| Compound | Space group | Case | measured | Functional | Calculated bandgap energy [eV] |
|---|---|---|---|---|---|
| Sb2Se3 | R-3c | - | Sb2Se3 (orthorhombic, Pnma): band gap = 1.2 eV | r²SCAN | 0.46 |
| MgTiCu2 | #123 | - | - | HSE03 | 0.00 |
| LuAu4In | Cmmm | - | - | BLYP | 0.00 |
| SrZnO2 | #166 | +1.2% isotropic strain within the (0001) plane | SrZnO2 (Pnma): band gap = 3.95 eV (nanostructure, optical absorption edge) | LC-ωPBE | 9.16 |
| orthorhombic perovskite SrZrO3 | #62 | - | - | r2SCAN+D3(BJ)-ATM+SOC | 4.30 |
| W2TiSi2C5 | R3m | +1% uniaxial strain along [0001] | - | r²SCAN | 0.00 |
| ScTiCu4In2 | P4/mmm | - | - | HSE06 | 0.00 |
| β-Ga2O3 | - | - | band gap = 4.9 eV (direct) | HSEsol | 4.00 |
| Hg2As3Br | #15 | - | - | HSE06 | 1.49 |
| LaAuSO2 | #4 | -2.4% isotropic strain within the (001) plane | - | GW (G0W0 from PBE) | 2.51 |
| wurtzite BeS | P63mc | at 3 GPa | BeS (F-43m) at ambient pressure: band gap = 5.5 eV | SCAN+rVV10 | 3.91 |
| SrLi2GeS2Se2 | #5 | +2% isotropic strain within the (001) plane | - | HSE06 | 2.61 |
| LiCaCoH6 | F-43m | - | - | SCAN0 | 5.71 |
| Rb3LaCl6 | C2/m | - | - | PBEsol | 4.86 |
| SiC | #136 | uniaxial ε_[100] = -3%, ε⊥ = 0 | unstrained SiC (phase not stated): band gap = 2.86 eV (single crystal, 300 K, optical absorption) | PBEsol | 1.88 |
| Mg2GeO4 | Imma | at 16 GPa | Mg2GeO4 (spinel, Fd-3m): optical gap = 5.1 eV (film, spectroscopic ellipsometry) | r2SCAN+SOC | 4.22 |
| wurtz-stannite Cu2ZnSiS4 | - | - | band gap = 3.04 eV (orthorhombic, wurtzite-derived) | HSE06 | 2.68 |
| CsLiZrF6 | #149 | - | - | B3PW91 | 9.39 |
| KCuTe | #187 | - | - | CAM-B3LYP | 4.18 |
| AlB3PAs3 | #6 | - | - | PBEsol | 0.00 |
| SnGeCO6 | #149 | - | - | HSE06 | 2.90 |
| Tl6WO12 | #148 | - | - | MS1 | 0.34 |
| CdCN2 | #166 | +1.6% isotropic strain within the (11-20) plane | - | GLLB-SC | 3.82 |
| ordered Si0.5Ge0.375Sn0.125 | #160 | - | - | HSE06 | 0.30 |